Computed values

crystal & symmetry & system & method & remark & average volume per atom [Å^3/atom] & measured \\
\hline
wolframite InTaO$_4$ & P2/c & (001) plane strained biaxially by +1% & r2SCAN & - & 12.2 & unstrained InTaO4 (P2/c): volume = 11.98 Å³/atom (diffraction) \\
Rh$_2$PdZn$_3$ & P4/mmm & - & optPBE-vdW & - & 14.1 & - \\
Zr$_3$PtPd$_2$Al$_3$ & P$\bar{6}$2m & - & optB88-vdW & - & 17.9 & - \\
Cd$_4$SnSe$_5$ & I4/mmm & - & PBEsol & - & 23.0 & - \\
Nb$_4$VC$_2$N$_3$ & P$\bar{6}$m2 & - & AM05 & - & 10.4 & - \\
AlB$_2$N$_3$ & Cm & at p = 5 GPa & rev-vdW-DF2 & - & 8.5 & - \\
BiIn$_3$S$_2$Te$_4$ & R3m & - & rVV10 & - & 30.1 & - \\
Pb3SnS4 & R-3m & at 6 GPa & LDA & - & 22.3 & - \\
SiO$_2$ & Pbca & - & rigid-ion Morse (force field) & - & 8.6 & SiO2 (P3221): volume = 12.54 Å³/atom (diffraction) \\
RbPS3 & Immm & - & SCAN+rVV10 & - & 26.7 & - \\
AsNbO4 & Cmc21 & - & B3LYP & - & 13.6 & - \\
Sc$_3$Pd$_2$Au & P4/mmm & - & r²SCAN+rVV10 & - & 18.2 & - \\
PbRuTeO6 & P312 & at 10 GPa & LAK & - & 13.3 & - \\
LaY$_3$Rh$_4$ & Cm & - & r2SCAN & - & 21.7 & - \\
ordered GaAs$_{0.5}$Sb$_{0.5}$ & P3m1 & -1.2% axial strain in the [11$\bar{2}$0] direction & r²SCAN+D3(BJ) & - & 25.2 & - \\
MgPb$_2$S$_2$Se & I4/mmm & at p = 4 GPa & r2SCAN & - & 23.3 & - \\
ordered Ba$_{0.25}$Sr$_{0.5}$Ca$_{0.25}$Se & P2/m & -3% axial strain in the [100] direction & HSE06 & - & 30.8 & - \\
CdI2-type SiS$_2$ & - & +0.75% axial strain in the [11$\bar{2}$0] direction & HSE06+D3(BJ) & - & 17.2 & unstrained SiS2 (I-42d): volume = 21.34 Å³/atom (diffraction) \\
TaNiGe & P$\bar{6}$m2 & - & LDA & - & 13.6 & - \\
Al$_3$SeS & P2/m & - & r²SCAN+SOC & - & 20.5 & - \\
FrRbAg$_2$Se$_2$ & C2/m & - & r2SCAN & - & 31.7 & - \\
CmNi$_2$ & Fd$\bar{3}$m & - & PBEsol & not the ground state & 14.7 & - \\
Sc$_2$SiGeO$_7$ & Cm & (001) plane strained biaxially by -1.5% & r2SCAN & - & 11.8 & - \\
MnFe$_2$Si & Fm$\bar{3}$m & +1.5% axial strain in the [001] direction & PBEsol & - & 10.5 & unstrained MnFe2Si (Fm-3m): volume = 10.92 Å³/atom (diffraction) \\